Computed values

Al4InSbAs4 [Imm2] / r2SCAN+D3(BJ)-ATM / calculated band gap: 1.35 eV
hexagonal close-packed aluminum, uniaxial strain ∥ [0001]: -1.6% / SevenNet-0 (machine-learned potential) / volume: 16.4 Å³ per atom [experiment: unstrained Al (Fm-3m): volume = 16.41 Å³/atom (diffraction)]
InTi2 [P6_3/mmc] / DFT-PBEsol / resistivity times mean free path, ρλ (in the basal plane): 16.81 10⁻¹⁶ Ω m² / resistivity times mean free path, ρλ (along c): 5.927 10⁻¹⁶ Ω m² / Poisson's ratio (Hill average): 0.300 / longitudinal speed of sound in a polycrystal: 5.365 km/s / transverse speed of sound in a polycrystal: 2.868 km/s / elastic Debye temperature: 364.6 K
PdTiZr [P4/nmm], -1.6% (001) biaxial strain / DFT-HSE06 / volume: 17.9 Å³ per atom